EAM (force field) gives MoWAu₁₀ [C2/m] a K0 of 158 GPa.
GGA-PBEsol predicts that BaSrPd₂P₂ [P-3m1] (remark: doubtful: two programs disagree under PBEsol) has a ρ0λ along c of 79.44 10⁻¹⁶ Ω m².
HSE gives LiPbN [P63mc] a mean atomic volume of 17.2 Å³ per atom.
r²SCAN gives Ag2InGaSe4 [I-4] a calculated min. direct gap of 0.590 eV. When AgGa0.5In0.5Se2 (alloy, I-42d) is measured, the band gap is 1.4 eV (optical transmission edge).
r²SCAN predicts that LaRuZn [P-6m2] has a calculated band gap of 0.00 eV.
MACE-MPA-0 (machine-learned potential) gives Ru₄CoNi₅ [P2/m] an aggregate shear-wave velocity VS of 3.536 km s⁻¹ and a Debye temperature from elastic constants of 506.9 K.
r²SCAN predicts that Y₂Sc₃N₅ [R3m] (remark: without LO-TO splitting) has a highest phonon wavenumber at q = 0 (without LO–TO splitting) of 693 cm-1.
r²SCAN gives SrCaNCl [P6₃mc] an a of 3.756 Å, a cell parameter along the c axis of 13.72 Å, a mass per unit volume of 3.510 g/cm^3, a ⟨dNN⟩ of 2.627 Å and a smallest separation between any calcium atom and another atom of 2.478 Å.